Simulation summary

orthorhombic Cs2MoO4 / DFT-r2SCAN / electron self-trapping energy: 1.01 eV / depth of the self-trapped electron's level: 2.23 eV / depth of the level of an electron self-trapped on Mo: 2.23 eV
ZrNF (P21/c, #14) / r2SCAN+D4 / density: 5.46 g/cm³ / energy above competing phases: -95 meV/atom
Ta2SiAs2 (I-4m2, #119), (001) face / DFT-r2SCAN (remark: on (001), nearest to As and Ta) / barrier to splitting gaseous H2 in r2SCAN: 0.76 eV / transition-state energy for splitting H2 in r2SCAN: 0.76 eV / energy of H2's fragments side by side in r2SCAN: -0.09 eV
Cs2Pd3Bi (R-3m) / DFT-r2SCAN / energy of formation: -0.07 eV/atom
3C-SiC:ClV⁺ with back C and strain (%) = (−2, −1.6, 0) / r2SCAN energies of spin-polarised determinants / zero-spin state above the triplet: 0.071 eV
GaP, doped with 10^19.6 cm⁻³ Be, grown at 1000 °C with anion share 0.69 / VASP (PBEsol) / log10 of the holes per cm³: 19.60 / acceptor level: 0.0392 eV / log10 of the compensating charge per cm³: 15.84 / supersaturation: -0.303 eV
Ag/GaP(110) / PBEsol line-up and work functions (HSE06 valence edge cancels) / pinning slope S: 0.088
YMg2Si2 (P4/mmm, #123), (111) face / PET-MAD / transition-state energy for splitting H2 by a learned potential, which relaxed the structures: 0.37 eV / adsorption energy of whole H2 by a learned potential, which relaxed the structures: -0.15 eV / energy of H2's fragments side by side by a learned potential, which relaxed the structures: -0.68 eV
MnClF (Pmmn, #59) / r2SCAN+rVV10 / density: 3.26 g/cm³ / energy above competing phases: 55 meV/atom / cohesive energy: 4.12 eV/atom
BaNi2Ge2 (I4/mmm, #139), (001) face, non-spin-polarized / DFT-PBE / work function: 1.41 eV
Sc4C2PI (R-3m) / r2SCAN+rVV10 / energy of formation: -1.05 eV/atom
LaCuTe2 (P21/c) / DFT-r2SCAN / computed band gap: 0.91 eV
double perovskite LiBa2ReO6 (Fm-3m) / r2SCAN+rVV10 / density: 7.10 g/cm³ / energy above competing phases: -99 meV/atom / cohesive energy: 5.77 eV/atom
Rb2CF6 (P-4, #81) / DFT-HSE06 / computed least direct gap: 6.93 eV
Sr3Rh8B6 (Fmmm, #69) / DFT-r2SCAN / energy of formation: -0.63 eV/atom
ilmenite NaBiO3 / DFT-r2SCAN / volume: 14.3 Å³/atom; vs measured: volume = 14.30 Å³/atom (diffraction)
RaBaH4 (Pmc21) / DFT-HSE06 / computed least direct gap: 4.29 eV
Zr6CCl12 (R-3) / DFT-HSE06 / computed least direct gap: 1.05 eV
VO(PO4) (P4/n, #85) / DFT-r2SCAN / net moment: 0.00 μB/atom
BaLaNi2C4 (Amm2, #38) / DFT-r2SCAN / energy of formation: -0.23 eV/atom
SiH3F / Quantum ESPRESSO (B86bPBE-XDM) / lattice energy: 29.5 kJ/mol / molar volume: 38.5 cm³/mol / density: 1.30 g/cm³
Pt on Ru(0001) at 400 °C and 10000 Pa with −1% applied strain / VASP (RPBE) (remark: counted from water less hydrogen) / energy of adsorbed O: 1.95 eV
LiCrNH (P4/mmm, #123) / DFT-r2SCAN / largest atomic moment: 2.22 μB / magnetisation: 0.00 T / size of the spin polarisation at Fermi level: 0.0 % / lead of parallel spins over the best other order: -121 meV per magnetic atom
GdPdZn (P-62m) / DFT-r2SCAN / energy of formation: -0.71 eV/atom
Pd(NO3)2 (P21/c, #14) / DFT-HSE06 / computed least direct gap: 3.54 eV
KNi2Si2 (I4/mmm) / DFT-PBE / energy of formation: -0.18 eV/atom
MoN2 (I-42d, #122), (211) face / r2SCAN+rVV10 (remark: may be polar) / surface energy: 1.10 J/m2
NiSi2 on Si, type A, 1/3 Sb in plane 2, doped to 3 × 10²⁰ cm⁻³ / our DFT code (LDA) / electron barrier: -0.131 eV / work of separation: 2.50 J/m² / Fermi level's depth in the slab's own bands: 0.13 eV / log10 of the p-type contact resistivity: -8.35 Ω cm²
NaGaO2 (R-3m, #166) / DFT-r2SCAN / volume: 10.2 Å³/atom; vs measured: NaGaO2 (Pna21): volume = 13.12 Å³/atom (diffraction)
Zr3Tl2N2 (P63mc, #186) / r2SCAN+rVV10 / volume: 17.0 Å³/atom
N-(trimethylgermyl)dimethylamine at a process temperature of 120 °C / our DFT code (PBE-D3) / saddle energy on oxide: 0.00 eV / reaction energy on oxide: -0.55 eV / log10 of the selectivity for oxide: 9.60
Ba2LuTaO6 (Fm-3m, #225) / DFT-r2SCAN / energy of formation: -3.49 eV/atom